| crystal | space group | case | experiment | theory | computed E_g^dir [eV] |
|---|---|---|---|---|---|
| MoWS4 | P-6m2 | - | MoWS4 (alloy, P63/mmc): smallest direct gap 1.85 eV (photoluminescence) | PBE0 | 2.672 |
| ordered Cd₀.₅Zn₀.₅S | P3m1, No. 156 | -3.6% uniaxial strain parallel to [0001] | - | GW (G0W0 from PBE) | 2.570 |
| W₂Mo₂Se₇Te | Cm, No. 8 | +1.5% (100) biaxial strain, out-of-plane dimension fixed | - | HSE06@PBE | 1.482 |
| ordered SnS₁.₅Se₀.₅ | Pm, No. 6 | (100) biaxial strain, ε = +3% | - | GW (G0W0 from PBEsol) | 1.176 |
| ordered WSe₀.₅Te₁.₅ | P3m1, No. 156 | +2.4% uniaxial strain parallel to [112̄0] | - | DFT (r2SCAN) | 0.819 |
| alpha-quartz-type aluminium phosphate | - | -2.4% (112̄0) biaxial strain, out-of-plane dimension fixed | - | PBEsol+D3(BJ) | 5.959 |
| InGaAlN₃ | Cm, No. 8 | (001) biaxial strain, ε = -1% | - | PBE0@PBE | 3.146 |
| HfSn₂O₆ | P3̄m1, No. 164 | - | - | DFT (PBEsol) | 2.286 |